Fe6PtAg (space group P4/mmm)
functional: optB88-vdW
net magnetic moment μ: 1.96 μ_B/atom

CrAu4 (space group I4/m), +1% uniaxial strain along [100]
functional: PW91
net magnetic moment μ: 0.77 μ_B/atom

Fe3Se4 (space group C2/m), +0.8% biaxial strain in the (010) plane
functional: DFT-PBEsol
net magnetic moment μ: 0.56 μ_B/atom
measured: unstrained Fe3Se4 (C2/m): saturation moment per atom 0.1671 μB (powder, experimental value quoted from Tewari 2020)

HfTi2VO8 (space group Pmmm)
functional: DFT-PBEsol
net magnetic moment μ: 0.08 μ_B/atom

CuCrO2 (space group C2/m), under 20 GPa pressure
functional: PBE+U
net magnetic moment μ: 0.00 μ_B/atom

CrCoSeTe (space group P3m1)
functional: DFT-r2SCAN
net magnetic moment μ: 1.25 μ_B/atom

Fe7Co4Mn3 (space group P4/mmm)
functional: DFT-PBE
net magnetic moment μ: 2.03 μ_B/atom

CaFe2O4 (space group I41/amd)
functional: MS2
net magnetic moment μ: 0.00 μ_B/atom

CoRu (space group P3m1)
functional: DFT-PBEsol
net magnetic moment μ: 0.54 μ_B/atom

WReS4 (space group P-6m2)
functional: DFT-PBEsol
net magnetic moment μ: 0.03 μ_B/atom

Sr2MgOsO6 (space group Fm-3m)
functional: DFT-PBEsol
net magnetic moment μ: 0.17 μ_B/atom

FeIrPdNi (space group Pmmm)
functional: DFT-PBEsol
net magnetic moment μ: 1.16 μ_B/atom

NiAg (space group P4/mmm), same cell size and shape as NiCu
functional: DFT (LDA)
net magnetic moment μ: 0.00 μ_B/atom

Co4InTl (space group P-6m2), under 2 GPa pressure
functional: DFT-PBE
net magnetic moment μ: 0.69 μ_B/atom

MnVAs2Br2 (space group Pm), [010]–[001] shear strain: +4.5%
functional: DFT-PBEsol
net magnetic moment μ: 0.66 μ_B/atom

K2CoNiO4 (space group P-3m1)
functional: DFT-PBE
net magnetic moment μ: 0.13 μ_B/atom